First-principles data

crystal	space group	case	functional	remark	calculated Eg [eV]	observed
SiGe5N8	Pm	-	HSE06	-	3.81	-
TiWO5	Pmn21	+1.5% shear strain between [010] and [100]	PBE	-	1.00	-
monoclinic ScTi4TaGa8	C2/m	uniaxially strained by -3% along [001], zero transverse strain	LDA	-	0.00	-
CdO	Fm-3m	+0.8% uniaxial strain along [110]	PBEsol	-	0.00	unstrained CdO (Fm-3m): optical gap = 2.1 eV (mostly optical gaps, may exceed electronic gap)
hexagonal Pd2CuPb	P-6m2	external pressure of 4 GPa	r2SCAN	-	0.00	-
monoclinic Si5C3	Cm	-	LDA	-	0.00	-
orthorhombic ordered Sn0.5Ge0.5S	Pmn2_1	+3.6% shear, axes [001] and [100]	PBEsol0	-	1.78	-
orthorhombic Cu3CSe	Pmmm	-	PBE	-	0.00	-
tetragonal ordered In0.5Ga0.5N	P-4m2	-	rSCAN	-	0.68	In0.5Ga0.5N (alloy, wurtzite, P63mc): band gap = 1.75 eV (film, 295 K, optical absorption)
orthorhombic lead(II) titanate	Amm2	-	GW (G0W0 from PBE)	-	3.41	-
monoclinic Ti3VSi3Ge	Pm	-	r2SCAN	-	0.00	-
rutile tin(IV) oxide	P4_2/mnm	(110) in-plane biaxial strain of +2.4%	WC	doubtful: the gap is so narrow that the bands may be crossed or inverted	0.09	unstrained SnO2 (P42/mnm): band gap = 3.64 eV